Lattice constant a, by material and method

GdPt5Al2 (I4/mmm)
- calculated, DFT-PBEsol: 4.08 Å
- experiment: 4.093 Å (polycrystal, Guinier powder X-ray diffraction)

KBrF4 (I4/mcm)
- calculated, DFT-r2SCAN: 6.142 Å
- calculated, DFT-HSE06: 6.261 Å
- calculated, DFT-PBEsol: 6.171 Å
- experiment: 6.174 Å (diffraction)
- experiment: 6.1 Å (single crystal, 100 K, single-crystal X-ray diffraction)
- experiment: 6.17 Å (powder neutron diffraction)

filled skutterudite PrFe4P12
- calculated, DFT-r2SCAN: 7.796 Å
- calculated, DFT-HSE06: 7.751 Å
- calculated, DFT-PBEsol: 7.737 Å
- calculated, DFT-PBE: 7.816 Å
- calculated, DFT (LDA): 7.69 Å
- experiment: 7.815 Å (X-ray diffraction)

EuMn2As2 (P-3m1)
- calculated, DFT-PBEsol: 4.044 Å
- experiment: 4.285 Å (trigonal CaAl2Si2-type, 300 K, hexagonal setting, powder XRD)

L12 Ag3In (Pm-3m)
- calculated, DFT (LDA): 4.085 Å
- experiment: 4.144 Å (diffraction)

EuRh2Ge2 (I4/mmm)
- calculated, DFT-PBEsol: 4.123 Å
- experiment: 4.164 Å (CeAl2Ga2 type)

TbCo3Ga2 (P6/mmm)
- calculated, DFT-PBE: 8.984 Å
- experiment: 8.813 Å (diffraction)

Cu3N (Pm-3m)
- calculated, DFT-HSE06: 3.818 Å
- calculated, DFT-PBEsol: 3.77 Å
- calculated, DFT-r2SCAN: 3.788 Å
- calculated, r2SCAN-L: 3.809 Å
- calculated, HSEsol: 3.775 Å
- experiment: 3.817 Å (anti-ReO3)

LuOH (F-43m)
- calculated, DFT-PBEsol: 5.126 Å
- experiment: 5.172 Å (X-ray powder diffraction)

Fe2InO4 (R-3m)
- calculated, DFT-PBEsol: 3.368 Å
- experiment: 3.33 Å ((1,1)-type)
- experiment: 3.337 Å ((1,1)-type)
- experiment: 3.339 Å ((1,1)-type)

Cs4SrSn3Se9 (R3)
- calculated, DFT-r2SCAN: 14.76 Å
- experiment: 14.528 Å (293 K, diffraction)

Ce2Pd2Cd (P4/mbm)
- calculated, DFT-PBEsol: 7.672 Å
- experiment: 7.779 Å (X-ray diffraction)